PET-MAD-S 1.6 (machine-learned potential) gives Ga2Al2B3As7 (space group I-4m2) an elastic constant C44 of 76.18 GPa, a Poisson's ratio (Hill average) of 0.210, a Vickers hardness (empirical estimate) of 9.420 GPa, a longitudinal speed of sound in a polycrystal of 5.973 km/s, a transverse speed of sound in a polycrystal of 3.617 km/s and an elastic Debye temperature of 448.7 K. RPBE predicts that η-Fe$_5$Si$_3$ has a density of states within about 0.4 eV of the Fermi level of 0.817 states/eV per atom, a spin polarisation near the Fermi level of -53.20 % and a largest spin moment on one atom of 1.909 μB. Experiment gives it an ordered moment of 1.05 μB (Mn5Si3 type, for Fe, one of two inequivalent Fe sites). r2SCAN gives rhombohedral CuNbO$_3$ (space group R$\bar{3}$c) a volume of 11 Å³ per atom. Measurements on CuNbO3 (C2/m) find a volume of 13.54 Å³/atom (diffraction). PET-OMAD-S (machine-learned potential) predicts that NiAs-type molybdenum mononitride (space group P6$_3$/mmc) (+2% equibiaxial strain in (0001), other strain components zero) has an energy relative to the unstrained cell of 17.37 meV/atom and a mean in-plane stress, positive in tension of 13.70 GPa. PBE gives monoclinic WTiSi$_4$ (space group C2/m) a density of states within about 0.2 eV of the Fermi level of 0.312 states/eV per atom. PBEsol predicts that an atomically thin sheet of tantalum disulfide has a density of states within about 0.2 eV of the Fermi level of 0.489 states/eV per atom. r2SCAN gives wurtzite AlN (space group P63mc) (+2% biaxial strain in the (0001) plane) a static dielectric constant of 9. In the lab, unstrained AlN (hexagonal, P63mc) shows a static permittivity of 8.9 (at 1 MHz). revPBE gives orthorhombic ZrTiSi$_2$ (space group Pmm2) a density of states within about 0.2 eV of the Fermi level of 0.524 states/eV per atom and a mean Fermi velocity of 4.267 10⁵ m/s. PBEsol predicts that hexagonal indium nitride (space group P$\bar{6}$m2) has a volume of 13 Å³ per atom. Experiment gives InN (P63mc) a volume of 15.39 Å³/atom (diffraction). PBEsol gives orthorhombic TiNbO$_4$ (space group Pmn2$_1$) (biaxial ε$_∥$ = -1.2%, (100) plane) a lattice constant a of 2.975 Å, a lattice constant b of 9.355 Å, a lattice constant c of 4.680 Å, a density of 5.222 g/cm³, a mean distance to the nearest neighbour of 1.960 Å and a shortest distance from O to its first shell of neighbours of 1.929 Å. SevenNet-0 (machine-learned potential) gives monoclinic YSc$_4$InN$_6$ (space group C2/m) a formation energy of -1.5 eV per atom. revPBE predicts that Hf5Nb3N8 (space group P2/m) (remark: doubtful: it includes the strain energy of another functional's geometry) has a formation energy of -1.5 eV per atom.